First-principles data

HSE06 run on rock-salt rubidium fluoride (210) surface in Fm-3m, top layer a half layer of RbF, then RbF, from the bulk band edges finished: ionization energy = 7.23 eV
HSE06 run on cubic BaY2O4 (barium yttrium oxide) in Fd-3m, (100) facet, top layer a half layer of Ba, then 2 O, from the bulk band edges finished: ionization energy = 5.14 eV
HSE06 run on pseudocubic Si3P4 (110) surface in P-43m, top layer P, then 2 Si, from the bulk band edges finished: ionization energy = 5.35 eV
r²SCAN run on monoclinic Ag3 F7 Pd1 (110) surface in Cm, top layer F, then Ag, from the bulk band edges finished: ionization energy = 7.56 eV
HSE06 run on rhombohedral Al1 H6 K2 Li1 (0001) surface in R-3m, top layer a half layer of Li, then KH3, from the bulk band edges finished: ionization energy = 3.20 eV
HSE06 run on B8 barium monoxide (11-24) surface, top layer BaO, then BaO, from the bulk band edges finished: ionization energy = 3.84 eV; vs measured: BaO (Fm-3m): ionisation energy = 5 eV (photoemission threshold)
r²SCAN run on cubic Ba2 Bi1 O6 Sc1 (110) surface in Fm-3m, top layer a half layer of O, then Ba2BiScO2, from the bulk band edges finished: ionization energy = 6.59 eV
HSE06 run on AgCuAl2Se4 in I-42m, (001) surface, ending in Ag (out of AgCu) over 2 Se, from the bulk band edges finished: ionization energy = 5.06 eV
HSE06 run on monoclinic Ca2SiO4 (C2S) in P21/c, (001) facet, top layer O, then 2 Ca, from the bulk band edges finished: ionization energy = 6.93 eV
r2SCAN+U run on rhombohedral Ca4 F10 Mn1 (01-15) surface in R-3m, top layer 5 F, then Ca4Mn, from the bulk band edges finished: ionization energy = 6.55 eV
r2SCAN+rVV10 run on orthorhombic antimony triselenide (201) surface, top layer Se, then Sb, from the bulk band edges finished: ionization energy = 5.32 eV; vs measured: Sb2Se3 (orthorhombic, Pbnm setting, Pnma): ionisation energy = 5.13 eV ((100) face, XPS valence band edge and secondary electron cut-off)
HSE06 run on titanite-type CaSi2O5 in C2/c, (110) surface, ending in O over CaSi, from the bulk band edges finished: ionization energy = 8.73 eV
HSE06 run on monoclinic Sb1 Se2 (111) surface in C2/m, top layer Se, then Se and Sb, from the bulk band edges finished: ionization energy = 5.56 eV
r²SCAN run on rhombohedral Ca1 O8 P2 Sr2 (01-15) surface in R-3m, top layer O, then 2 O, from the bulk band edges finished: ionization energy = 6.90 eV
HSE06 run on pyrite iron(II) disulfide (110) surface in Pa-3, top layer S, then Fe2S2, from the bulk band edges finished: ionization energy = 6.39 eV
HSE06 run on CrVO4-type InPO4 in Cmcm, (010) surface, ending in half a plane of In over 2 O, from the bulk band edges finished: ionization energy = 9.83 eV
HSE06 run on AgAlO2 in P63/mmc, (21-30) surface, ending in AgO2 over 2 Al, from the bulk band edges finished: ionization energy = 5.93 eV
HSE06 run on Y2MnO4(AsO4) in I-4m2, (310) surface, ending in O over O, O, YMn and O, from the bulk band edges finished: ionization energy = 8.13 eV
HSE06 run on orthorhombic As1 Ru1 Sb1 (011) surface in Pmn21, top layer As, then As and Ru, from the bulk band edges finished: ionization energy = 5.28 eV
r²SCAN run on orthorhombic Cr1 Cu1 S4 Zr1 (110) surface in Imma, top layer a half layer of Cu, then S, from the bulk band edges finished: ionization energy = 5.39 eV
HSE06 run on orthorhombic ordered Cd0.25Zn0.75Se (100) surface in Amm2, top layer Zn2Se2, then CdZnSe2, from the bulk band edges finished: ionization energy = 6.22 eV
HSE06 run on orthorhombic Mn1 O8 Sb2 Ti1 (100) surface in Cmmm, top layer 2 O, then MnTiSb2O4, from the bulk band edges finished: ionization energy = 6.96 eV
HSE06 run on MgRuO4 in P2/c, (001) surface, ending in half a plane of O over half a plane of O, O, MgRu, O, O, O and O, from the bulk band edges finished: ionization energy = 8.16 eV
r²SCAN run on tetragonal ordered Mg0.5Hg0.25Zn0.25S (102) surface in I-42m, top layer Mg2HgZnS4, then Mg2HgZnS4, from the bulk band edges finished: ionization energy = 6.46 eV